Simulation summary

Task: estimate the PBE0 result for Ga8Te4Se3S [P1].
Answer: calculated widest gap near the Fermi level 1.472 eV and calculated gap between filled and empty levels 1.472 eV

Q: What does RS-DDH give for Te at the S position (TeS) (6-fold site) in orthorhombic SrCuInS3 [Cmcm, no. 63] (1 of 18 replaced)?
A: The calculated widest gap near the Fermi level is 1.348 eV and the calculated gap between filled and empty levels is 1.348 eV.

Task: estimate the r2SCAN meta-GGA result for triclinic Li6Nb2PO6 [P1, no. 1] (near configuration) (remark: doubtful).
Answer: calculated widest gap near the Fermi level 1.078 eV

Q: What does HSE06 hybrid DFT give for a neutral S-site vacancy (VS) in trigonal Cs2CoS2F [P-3m1, no. 164] (supercell of 24 atoms) (remark: doubtful)?
A: The calculated widest gap near the Fermi level is 0.831 eV, the calculated gap between filled and empty levels is 0.519 eV, the net spin moment of the cell is 2 μB and the largest spin moment on one atom is 0.898 μB.

Task: estimate the HSE12s result for a neutral As-on-P antisite (next to 3 Al and 1 In) in In5Al3P3As5 [Pm] (32-atom cell).
Answer: calculated widest gap near the Fermi level 1.601 eV and calculated gap between filled and empty levels 1.601 eV

Q: What does HSE06 hybrid DFT give for Cl at the O position (ClO) (site 3 of 3) in orthorhombic Ba4AgAuO6 [Cmcm, no. 63] (1 of 12 replaced)?
A: The calculated widest gap near the Fermi level is 2.288 eV, the calculated gap between filled and empty levels is 0.000 eV, the net spin moment of the cell is 1 μB and the largest spin moment on one atom is 0.226 μB.

Q: What does r2SCAN meta-GGA give for a neutral Sc-on-Sr antisite in Sr2ScRuO6 [R-3] (30-atom cell) (remark: not the ground state)?
A: The calculated widest gap near the Fermi level is 1.097 eV and the calculated gap between filled and empty levels is 0.000 eV.

Task: estimate the HSE06 hybrid DFT result for Te at the Ca position (TeCa) in powellite (CaMoO4) (1 of 8 replaced) (remark: doubtful: a hybrid seldom loses a moment, so this one has probably kept a false state from its start).
Answer: calculated widest gap near the Fermi level 1.943 eV, calculated gap between filled and empty levels 1.724 eV, net spin moment of the cell 0.000 μB and largest spin moment on one atom 0.509 μB
As measured, undoped CaMoO4 (I41/a) has a band gap of 3.87 eV (powder, optical band gap).

Task: estimate the evGW0@r²SCAN result for β-TeO3.
Answer: calculated widest gap near the Fermi level 3.672 eV and calculated gap between filled and empty levels 3.672 eV
In the lab, it shows a band gap of 3.25 eV (VF3-type rhombohedral (phase I, beta-TeO3), powder).

Q: What does HSE06+D3(BJ) give for Ge at the Sn position (GeSn) (site 5 of 5) in trigonal ordered SnS1.8Se0.2 [P3m1, no. 156] (1 of 15 replaced)?
A: The calculated widest gap near the Fermi level is 1.346 eV and the calculated gap between filled and empty levels is 1.346 eV.

Task: estimate the DD-RSH-CAM result for Sr at the Ba position (SrBa) (6-fold site) in monoclinic Ba3MoO6 [P21/c, no. 14] (1 of 12 replaced).
Answer: calculated widest gap near the Fermi level 4.652 eV and calculated gap between filled and empty levels 4.652 eV

Task: estimate the DFT (PBEsol) result for a neutral O vacancy (next to 1 Al and 2 Ga) in In2GaAlO6 [P1] (30-atom cell).
Answer: calculated widest gap near the Fermi level 1.840 eV and calculated gap between filled and empty levels 1.840 eV

Q: What does r²SCANh give for Se substituting for Cl (next to 1 Au) in Cs2CuAuCl6 [I4/mmm] (1 in 18)?
A: The calculated widest gap near the Fermi level is 1.585 eV, the calculated gap between filled and empty levels is 0.511 eV, the net spin moment of the cell is 1 μB and the largest spin moment on one atom is 0.574 μB.

Q: What does GW (G0W0 from PBEsol) give for Se at the Ge position (SeGe) in chalcopyrite ZnGeP2 (6.25% Se-doped)?
A: The calculated widest gap near the Fermi level is 0.944 eV and the calculated gap between filled and empty levels is 0.944 eV.
In experiments on undoped ZnGeP2 (I-42d), the band gap is 2.2 eV.

Task: estimate the DD-r²SCANH result for a neutral As-site vacancy (VAs) in orthorhombic ordered AlP0.75As0.25 [Pmm2, no. 25] (supercell of 32 atoms) (remark: doubtful).
Answer: calculated widest gap near the Fermi level 0.825 eV

Q: What does DFT (PBEsol) give for Cd at the Sc position (CdSc) (site 2 of 2) in rhombohedral Sc2PbHfO6 [R3, no. 146] (1 of 8 replaced)?
A: The calculated widest gap near the Fermi level is 2.727 eV and the calculated gap between filled and empty levels is 0.000 eV.

Task: estimate the DD-PBE0 result for P substituting for O (site 4 of 4) in K6CuSi2O8 [P-1] (1 in 16).
Answer: calculated widest gap near the Fermi level 3.293 eV, calculated gap between filled and empty levels 3.293 eV, net spin moment of the cell 3 μB and largest spin moment on one atom 0.746 μB

Q: What does DFT (PBEsol) give for Si at the Sb position (SiSb) in cubic ordered AlSb0.75P0.25 [P-43m, no. 215] (4.17% Si-doped)?
A: The calculated widest gap near the Fermi level is 0.790 eV and the calculated gap between filled and empty levels is 0.000 eV.

Task: estimate the SG4 result for monoclinic LiV3O8 [P21/m, no. 11].
Answer: calculated widest gap near the Fermi level 1.622 eV and calculated gap between filled and empty levels 1.622 eV

Task: estimate the DFT (PBEsol) result for cubic Cs2LiAlCl6 [Fm-3m, no. 225].
Answer: calculated widest gap near the Fermi level 3.932 eV and calculated gap between filled and empty levels 3.932 eV

Task: estimate the TM result for a neutral Ag-site vacancy (VAg) in rhombohedral MgAgCl3 [R-3, no. 148] (supercell of 40 atoms).
Answer: calculated widest gap near the Fermi level 3.135 eV and calculated gap between filled and empty levels 0.000 eV

Q: What does N12 give for trigonal ordered Cd0.875Hg0.125S [P3m1, no. 156]?
A: The calculated widest gap near the Fermi level is 0.947 eV and the calculated gap between filled and empty levels is 0.947 eV.

Q: What does r2SCAN meta-GGA give for Mg at the Au position (MgAu) in orthorhombic KAuSe [Cmcm, no. 63] (1 of 8 replaced) (remark: doubtful: a missing or small moment may come from starting with too little spin, or none)?
A: The calculated widest gap near the Fermi level is 1.130 eV and the calculated gap between filled and empty levels is 0.000 eV.

Q: What does HSE06 hybrid DFT give for In substituting for Zn (site 4 of 4) in HgZn2Se3 [P3m1] (1 in 12)?
A: The calculated widest gap near the Fermi level is 0.505 eV and the calculated gap between filled and empty levels is 0.000 eV.

Task: estimate the DSH result for reidite (ZrSiO4) [I41/a].
Answer: calculated widest gap near the Fermi level 7.299 eV and calculated gap between filled and empty levels 7.299 eV
As measured, ZrSiO4 (body-centred tetragonal, I41/amd) has a band gap of 6.5 eV (approximate).

Q: What does DFT (PBEsol) give for O at the F position (OF) (site 1 of 3) in triclinic Cs3YF6 [P-1, no. 2] (1 of 18 replaced)?
A: The calculated widest gap near the Fermi level is 3.971 eV and the calculated gap between filled and empty levels is 0.737 eV.

Q: What does M06-SX give for trigonal ordered Ga0.75Al0.25P0.25As0.75 [P3m1, no. 156]?
A: The calculated widest gap near the Fermi level is 1.869 eV and the calculated gap between filled and empty levels is 1.869 eV.

Task: estimate the r²SCAN+D3(BJ)-ATM result for Cu at the Zn position (CuZn) in orthorhombic ZnGeN2 (1 of 8 replaced).
Answer: calculated widest gap near the Fermi level 1.401 eV and calculated gap between filled and empty levels 0.305 eV
In the lab, undoped ZnGeN2 (Pna21) shows a band gap of 3.2 eV (powder, diffuse reflectance at room temperature).

Task: estimate the DD-PBE0 result for Ru at the Si position (RuSi) in cubic CaSiO3 perovskite (1 of 7 replaced) (remark: doubtful: the run may have ended in a false, metastable or unconverged electronic or spin state).
Answer: calculated widest gap near the Fermi level 1.966 eV and calculated gap between filled and empty levels 0.000 eV

Q: What does r2SCAN meta-GGA give for monoclinic SrP2 [P21/c, no. 14]?
A: The calculated widest gap near the Fermi level is 1.045 eV and the calculated gap between filled and empty levels is 1.045 eV.
In experiments on it, the band gap is 1.3 eV (UV-vis spectroscopy).

Task: estimate the WC result for Ag substituting for Cu in Ca3Mg2Cu2As4 [P-3m1] (1 in 6).
Answer: calculated widest gap near the Fermi level 0.389 eV and calculated gap between filled and empty levels 0.389 eV

Task: estimate the HSE03+SOC result for a neutral Sr interstitial in BaSrSiO4 [P21/m] (56-atom cell).
Answer: calculated widest gap near the Fermi level 5.370 eV